DFT results

TlNaRbCsF$_{6}$ (F$\bar{4}$3m) was studied in DFT-r2SCAN, where its modulus of rigidity (G) equals 22 GPa and its Young's modulus equals 56 GPa.
A (10$\bar{1}$) slab of Sc$_{3}$TeS (P2$_{1}$/m) was studied in DFT-r2SCAN, where its electron work function equals 3.27 eV.
V$_{2}$O$_{5}$ (P4/n) was studied in DFT-r2SCAN, where its ΔE$_{f}$ equals -2.48 eV atom⁻¹. In the lab, V2O5 (Pmmn) shows a formation enthalpy of -1600 kJ/mol, or -2.37 eV/atom (298 K).
Within r2SCAN+U+rVV10, a (100) slab of CuO (P4$_{2}$/mmc) (remark: perhaps lowered by a distortion) is found to have a specific surface energy of 1.45 J/m2.
A (001) slab of GaPtSrBaO$_{2}$ (P4/nmm) was studied in DFT-r2SCAN, where its specific surface energy equals 0.34 J/m2.
Within DFT-HSE06, Ta$_{6}$HfMg$_{3}$O$_{20}$ (Cmm2) is found to have a ΔE$_{f}$ of -3.03 eV atom⁻¹.
Within DFT-r2SCAN, Na3HI2 (Cmcm) is found to have a calculated min. direct gap of 4.50 eV and a calculated energy gap including spin-orbit interaction of 4.40 eV.
A (102) slab of AlSr$_{2}$Si$_{2}$O$_{6}$N (P$\bar{4}$2$_{1}$m) was studied in DFT-r2SCAN, where its specific surface energy equals 1.47 J/m2.
Within DFT-r2SCAN, a (011) slab of TiP$_{2}$ (Pnma) is found to have an electron work function of 4.93 eV.
Within DFT-r2SCAN, a (10$\bar{1}$1) slab of hexagonal ReB$_{2}$ is found to have a specific surface energy of 3.93 J/m2.
Ni$_{8}$Y$_{3}$Ge$_{8}$ (I4/mmm) was studied in DFT-r2SCAN, where its atomic volume equals 15.1 Å^3/atom.
Pb$_{4}$SF$_{6}$ (R$\bar{3}$m) was studied in r2SCAN+rVV10, where its atomic volume equals 18.8 Å^3/atom.
AgGaV2O7 (P21/c) was studied in DFT-HSE06, where its magnetic moment per atom equals 0.00 Bohr magnetons per atom.
Within DFT-r2SCAN, a (401) slab of Ni$_{2}$B (Cmce) (NSP calculation) is found to have a specific surface energy of 2.49 J/m2.
Within DFT-r2SCAN, SrYMgTaO6 (P21) is found to have a ΔE$_{f}$ of -3.40 eV atom⁻¹.
Within r2SCAN+rVV10, Ag$_{7}$Te$_{4}$ (P1) is found to have an atomic volume of 23.3 Å^3/atom. When Ag7Te4 (P6/mmm) is measured, the volume is 24.29 Å³/atom (diffraction).
A (10$\bar{1}$3) slab of WB$_{2}$S$_{4}$ (P$\bar{6}$m2) was studied in r2SCAN+rVV10 (remark: may be polar), where its specific surface energy equals 1.20 J/m2.
Within DFT-r2SCAN, PdCr2O6 (P42/mnm) is found to have a ρ of 5.79 g/cc, an atomisation energy per atom of 4.72 eV atom⁻¹ and a total density of states (TDOS) at E$_{F}$ of 0.042 per eV per atom.
Ti2Cr2ZnSi7 (C2/c) was studied in DFT-r2SCAN, where its ρ equals 4.86 g/cc, its formation energy with respect to competing phases equals 157 meV atom⁻¹, its atomisation energy per atom equals 4.45 eV atom⁻¹ and its total density of states (TDOS) at E$_{F}$ equals 0.42 per eV per atom.
NdSbSiO6 (P312) was studied in DFT-r2SCAN, where its ΔE$_{f}$ equals -2.66 eV atom⁻¹.
Within r2SCAN+rVV10, Cd$_{3}$Te$_{2}$F$_{2}$ (P4$_{2}$/nmc) is found to have a calculated E$_{g}$ of 0.50 eV.
Within DFT-r2SCAN, HfPbCa$_{2}$Si$_{2}$O$_{10}$ (P$\bar{1}$) is found to have a modulus of rigidity (G) of 65 GPa and a Young's modulus of 165 GPa.
Within DFT-r2SCAN, Hf4As8O27 (P1) is found to have a modulus of rigidity (G) of 24 GPa and a Young's modulus of 51 GPa.
Within DFT-PBEsol, ScHSe (P$\bar{6}$m2) is found to have a magnetic moment per atom of 0.00 Bohr magnetons per atom.